We ran DFT-PBEsol on a neutral V_{W} center in a sheet of SeTeW (36-atom cell, from the pure elements) and found that its ΔE_f is 4.38 eV.

We ran PBE+D3(BJ) on L12 Ag3Mg (111) [Pm-3m, cubic] (7.2 Å film) (remark: doubtful: the k-mesh, or the interpolation on it, may be too coarse) and found that its workfunction is 4.24 eV.

When S3Sb4Se3 [Pmn2_1, orthorhombic] is calculated with PBE+D3(BJ), the lattice parameter along the a axis is 3.916 Å, the lattice parameter b is 11.48 Å, the lattice constant c is 11.13 Å, the mass density is 5.442 g/cm3, the average nearest-neighbour interatomic distance is 2.601 Å and the average spacing between adjacent layers is 5.739 Å.

When the (110) surface of MgV2O6 [C2/m] (9.8 Å film) is calculated with DFT (LDA), the electron affinity χ is 5.20 eV.

When distrontium cuprate (100) [Immm, orthorhombic] (7.1 Å film) is calculated with BLYP, the N(E) within ~0.2 eV of E_F is 0.170 states/eV per atom.

We ran MACE-MPA-0 (machine-learned potential) on anti-CdI2-type dititanium oxide (10-10) (5.2 Å film) and found that its surface energy γ is 2.04 J m-2.

When a freestanding sheet of gallium telluride [R3m, rhombohedral] (2 layers) is calculated with PBE+D3(BJ), the average nearest-neighbour interatomic distance is 2.564 Å, the distance between the outermost atomic planes is 13.32 Å and the average spacing between adjacent layers is 8.307 Å.

When S3SeZn4 [P-43m, cubic] is calculated with DFT-PBEsol, the E_f is -0.77 eV/atom.

We ran DFT-PBE on a Mn_{Zn} center (site 2 of 3) in MgO6Zn5 [R3, rhombohedral] (1 in 10) and found that its total spin moment m_s of the cell is 4.99 μ_B and its highest spin magnetic moment among all atomic sites is 4.330 μ_B.

We ran GFN1-xTB (tight binding) on Pt2Se6Ti [P-3m1, trigonal] and found that its N(E) within ~0.4 eV of E_F is 0.854 states/eV per atom.

We ran MACE-MPA-0 (machine-learned potential) on cementite-type PPd3 (010) (11.1 Å film) and found that its surface energy γ is 1.22 J m-2.

We ran DFT-PBEsol on a neutral V_{Al} center (site 1 of 3) in AlGaN2 [P3m1, trigonal] (48-atom cell) and found that its average nearest-neighbor outward relaxation at the defect site is 0.229 Å and its maximum host-atom displacement is 0.263 Å.

In experiments on bulk GeS (Pnma), the smallest direct gap is 1.6 eV (single crystal, room-temperature absorption). When a freestanding sheet of alpha-germanium monosulfide (3 layers) is calculated with PBE0@PBE, the calculated minimum direct band gap is 2.694 eV.

We ran DFT (r2SCAN) on AlGa2In3N6 [Cm, monoclinic] and found that its calculated electronic band gap is 0.97 eV.

When Al2InSb3 (010) [Imm2, orthorhombic] (20.2 Å film) is calculated with PET-OMAD-S (machine-learned potential), the surface energy γ is 0.59 J m-2.

When titanium monosilicide (100) [Cmmm, orthorhombic] (3.6 Å film) is calculated with r2SCAN+rVV10, the workfunction is 3.82 eV.

In the lab, Fe (δ, Im-3m) shows a mean surface energy of 2.08 J/m² (polycrystal). We ran MEAM (force field) on bcc iron (110) [Im-3m, cubic] (13.8 Å film) and found that its surface energy γ is 2.35 J m-2.

When a Cd_{Al} center (next to 1 Al and 3 S) in a sheet of Al2SSe (12.5% Cd) is calculated with RPBE (remark: doubtful), the valence band maximum below the vacuum level is 6.00 eV.

We ran DFT-PBE on CNNbTa (11-20) [R3m, rhombohedral] (6.3 Å film) and found that its N(E) within ~0.2 eV of E_F is 0.565 states/eV per atom.

When potassium hexafluorotitanate (10-10) [P-3m1, trigonal] (19.8 Å film) is calculated with DFT (r2SCAN), the valence band maximum below the vacuum level is 7.84 eV.

When the (010) surface of InAlP2 [Cm] (4.0 Å film) is calculated with HSE06@PBE, the valence band maximum below the vacuum level is 6.26 eV.

We ran SCAN on an Al_{Si} center (5-fold site) in IrLaSi3 [I4mm, tetragonal] (16.7% Al) and found that its N(E) within ~0.4 eV of E_F is 0.297 states/eV per atom.

We ran PBE+D3 on ε-Ag3Sn (100) (9.6 Å film) and found that its N(E) within ~0.2 eV of E_F is 0.269 states/eV per atom.

We ran DFT-PBEsol on AlN2ScZr4 [P-6m2, hexagonal] and found that its E_f is -1.10 eV/atom.

When an In_{Sn} center in bct tin [I4/mmm, tetragonal] (1 in 32) is calculated with DFT-PBEsol, the lattice parameter along the a axis is 3.986 Å, the lattice constant c is 3.316 Å, the average distance from the dopant site to its 14 nearest neighbors is 3.486 Å and the per-atom volume change ΔV/V_0 is 0.111 %.

When bismuth antimonide (11-20) [R3m, rhombohedral] (6.6 Å film) is calculated with PET-MAD-S 1.6+D3(BJ) (machine-learned potential), the surface energy γ is 0.72 J m-2.

When double perovskite cesium sodium indium chloride (110) (14.8 Å film) is calculated with DFT-PBEsol, the electron affinity χ is 3.93 eV.

We ran PET-OMat-S (machine-learned potential) on GeS4Sn [P2/m, monoclinic] (remark: doubtful: it includes the strain energy of another functional's geometry) and found that its E_f is -0.25 eV/atom.

We ran vdW-DF-cx on N3Ta2Ti (001) [I4/mmm, tetragonal] (13.0 Å film) and found that its workfunction is 2.79 eV.

We ran DFT (LDA) on calcium zirconium sulfide [Pnma, orthorhombic] and found that its calculated electronic band gap is 0.38 eV.

We ran SevenNet-l3i5+D3(BJ) (machine-learned potential) on a freestanding sheet of 2H-gallium(II) sulfide (4 layers) and found that its cleavage energy E_cl is 0.30 J m-2.

We ran DFT-PBE on InN4Sc3 [Fmmm, orthorhombic] and found that its lattice parameter along the a axis is 6.428 Å, its lattice parameter b is 9.161 Å and its lattice constant c is 12.90 Å.